First-principles data

Task: estimate the scalar-relativistic r²SCAN result for an isolated pair of neutral Pd and Hg atoms (lowest electronic state found, relative to the separate atoms) (remark: not checked against measurements).
Answer: pair interaction energy at an interatomic distance of 0.9 Å 468.1 eV, pair interaction energy at an interatomic distance of 1 Å 297.2 eV, pair interaction energy at an interatomic distance of 1.1 Å 192.0 eV, pair interaction energy at an interatomic distance of 1.2 Å 125.7 eV, pair interaction energy at an interatomic distance of 1.3 Å 82.23 eV and pair interaction energy at an interatomic distance of 1.4 Å 53.54 eV

Task: estimate the r²SCAN with semicore states result for the 96 O atoms in amorphous indium gallium zinc oxide with an atomic ratio of In:Ga:Zn = 4:2:3 (defect-free, quenched sample 1) (remark: such values missed their lab check; a learned potential made the glass).
Answer: mean absolute ¹⁷O quadrupolar coupling constant C_Q over all sites 3.32 MHz, ⟨abs(C_Q)⟩ of ¹⁷O over the 37 sites with 3 metal–O bonds each 4.67 MHz and ⟨abs(C_Q)⟩ of ¹⁷O over the 59 sites with 4 metal–O bonds each 2.47 MHz

Q: What does r²SCAN+rVV10 give for the etch step (*Si)2(*SiH)SiBr + HF(g) → (*Si)2SiBrF + *SiH2 (HF breaking the Si-Si dimer bond) on (2×1)-reconstructed Si(100) surface with each dimer atom capped by a single H (1.18 nm² cell) (remark: not checked against measurements)?
A: The binding energy of the reactant to the surface (negative if bound) is -0.36 eV and the reaction energy from separated reactants to product is -1.21 eV.

Task: estimate the r²SCAN+rVV10 result for an isolated slab with 6 metal-atom layers built from bulk P21/c ZrO<sub>2</sub> in the (010) orientation (with 1 HF taken up on each face per 27 Å² cell) (remark: not checked against measurements).
Answer: layer-resolved ECoN averaged over both slab faces, cation layer 1 from the surface 6.1, layer-resolved ECoN averaged over both slab faces, cation layer 2 from the surface 6.7 and layer-resolved ECoN averaged over both slab faces, cation layer 3 from the surface 6.7

Task: estimate the transition-state theory on r²SCAN+rVV10 result for the reaction O-H* + MoO2Cl2 → O-MoO2Cl* + HCl at a full inhibitor layer of CF3COOH (bound by CF3COOH + OH* → C2O2F3* + H2O; 3.4 per nm²) on amorphous SiO<sub>2</sub> with 4.1×10¹⁴ OH/cm² (1.45 nm² cell, gas at 10 Pa) (remark: not checked against measurements; one patch of a glass that a learned potential made; the slab has a lower form; with estimated vibrations).
Answer: Arrhenius activation energy of the reaction from the adsorbed state at 400 °C 1.26 eV, log10 of the attempt frequency for reaction from the adsorbed state in s⁻¹ at 400 °C 11.6, log10 of the rate constant from the adsorbed state in s⁻¹ at 400 °C 2.1, log10 of the rate constant of the reverse reaction in s⁻¹ at 400 °C 9.0 and decadic logarithm of the reaction probability per incident molecule at 400 °C -11.4

Q: What does ωB97X-D3(BJ) give for gaseous NCO (name: the neutral radical of the isocyanato ligand)?
A: The E<sub>ZPE</sub> is 0.278 eV.

Q: What does optB88-vdW//rev-vdW-DF2 give for the reaction acac* + HCOOH* → Hacac* + HCOO* on Mo(110) (Hacac: acetylacetone (enol), acac: acetylacetonate) (remark: not checked against measurements)?
A: The surface reaction energy ΔE, each adsorbate in its own cell is 0.25 eV.

Q: What does ωB97X-D3(BJ) give for gaseous HfClBr2⁺ (singlet, cation of: dibromochlorohafnium)?
A: The E<sub>ZPE</sub> is 0.081 eV.

Experimentally, Zr2Ni12P7 (P-6) has a = 8.994, c = 3.575 Å (diffraction).
Q: What does r²SCAN give for Zr2Ni12P7 [P-6]?
A: The a-axis length is 8.936 Å and the cell length c is 3.570 Å.

Task: estimate the B2GP-PLYP-D3(BJ)//ωB97X-D3(BJ) result for gaseous O3 (name: ozone) (remark: not checked against measurements).
Answer: VEA 2.46 eV and first VDE of the corresponding monoanion 2.81 eV

Task: estimate the r²SCAN with half a core hole result for an O atom (neighbours Zn at 1.97 Å (which has 4 O), Zn at 2.05 Å (4 O), Zn at 2.06 Å (5 O), In at 2.09 Å (5 O)) in InGaZnO<sub>4</sub> (amorphous) (defect-free, quenched sample 1, 1 eV broadening, energy scale calibrated to ZnO's measured peak) (remark: such values missed their lab check; a learned potential made the glass).
Answer: O K-edge onset energy (σ = 0.25 Mb) 531.91 eV, O K-edge XAS centroid (528–548 eV) 538.66 eV, O K-edge NEXAFS peak position (1st of 3) 534.9 eV, O K-edge NEXAFS peak energy (2nd peak out of 3) 537.1 eV and energy of the 3rd of 3 peaks in the O K-edge XAS spectrum 543.6 eV

Q: What does DD-PBE0 on HSE06 geometries give for a Si vacancy in zircon-type ZrSiO<sub>4</sub> (charge -3, spin 1/2, about Cs symmetry, nucleus: Zr with 8 O at 1.91 to 2.37 Å, 4.52 Å from the atom with the most spin) (remark: this charge is never the stable one; the isotropic part is numerically unsure by about 3 MHz; the isotropic part lacks core polarization)?
A: The a<sub>iso</sub>(⁹¹Zr) is -3.11 MHz.